Calculations on bcc Au with MACE-MPA-0 (machine-learned potential) yield a volume per atom of 18.2 Å³ per atom. In experiments on Au (Fm-3m), the volume is 16.96 Å³/atom (diffraction).

With PET-OMAD-S (machine-learned potential), we obtain for ScAl2N3 (P3m1) an enthalpy of formation of -1.48 eV atom⁻¹.

Calculations on Li2SrGeS4 (I-42m) (-0.8% biaxial strain parallel to (001)) with PET-MAD-S 1.6 (machine-learned potential) yield a volume per atom of 20.9 Å³ per atom. Measurements on unstrained Li2SrGeS4 (I-42m) find a volume of 20.73 Å³/atom (293 K, diffraction).

With MACE-MPA-0 (machine-learned potential), we obtain for NaLaZr2O6 (Imm2) an energy relative to the Amm2 phase of -26.23 meV per atom.

Calculations on LuScO2I2 (P4mm) with DFT-LDA (remark: doubtful: it includes the strain energy of another functional's geometry) yield an enthalpy of formation of -2.98 eV atom⁻¹.

With rev-vdW-DF2, we obtain for GeF2 (P2_12_12_1) (-0.5% biaxial strain parallel to (100)) an a of 4.600 Å, a b of 5.167 Å, a c-axis lattice parameter of 7.918 Å, a density of 3.905 g/cc, an average distance from each atom to its closest neighbor of 1.909 Å and a shortest F–X distance (X in the first shell) of 1.902 Å. Experiment gives GeF2 (P212121) a = 4.682, b = 5.158, c = 8.312 Å (diffraction, on the paper's own axes). Experiment gives unstrained GeF2 (orthorhombic, P212121) a density of 3.64 g/cm³ (298 K).

Calculations on chalcopyrite AgAlSe2 (-1.5% biaxial strain parallel to (100)) with GGA-PBE yield a c-axis lattice parameter of 10.96 Å, a density of 4.867 g/cc, an average distance from each atom to its closest neighbor of 2.479 Å, a shortest Ag–X distance (X in the first shell) of 2.668 Å, a distance from Ag to its farthest first-shell neighbor of 2.671 Å and a lattice strain Δd/d0 of the (100) planes of 1.896 %. Experiment gives unstrained AgAlSe2 (chalcopyrite, I-42d) a = 5.96, c = 10.74 Å and a density of 5.07 g/cm³ (X-ray).

With HSE06@PBE, we obtain for SnPtS4 (C2/m) (+3% biaxial strain in the (001) plane, other dimensions held) a calculated smallest valence-to-conduction band gap at the same k-point of 1.878 eV.

With GGA-PBEsol, we obtain for HfPb5C3Ge3 (P3m1) (under 8 GPa) a ΔV/V of -9.526 %.

With GGA-PBEsol, we obtain for HfCoSi (F-43m) a lowest zone-centre optic mode frequency (negative when imaginary) of 195.4 cm^-1.

Calculations on LaNiHgSi (Cmmm) (+2% biaxial strain parallel to (001)) with PET-OMat-S (machine-learned potential) yield a volume per atom of 21.1 Å³ per atom.

Calculations on InScZnO4 (R3m) with GGA-PBEsol yield a me* of 0.26 m0.

Calculations on CdZnS2 (P3m1) (+1.2% biaxial strain parallel to (0001)) with HSE yield a calculated Eg of 2.44 eV.

Calculations on Y2TaPO8 (Cm) (on the lattice of Ce2TaPO8) with r²SCAN yield a calculated smallest valence-to-conduction band gap at the same k-point of 3.807 eV.

With GGA-PBE, we obtain for Sr3Ti2SnO9 (P-3m1) (remark: doubtful) a harmonic average of the effective mass of holes over crystal directions of 1.137 m0.

Calculations on a two-dimensional structure of Hf2SnS3Se3 (ε_biax = +3% in plane) with GGA-PBEsol yield an electron affinity (EA) of 5.67 eV.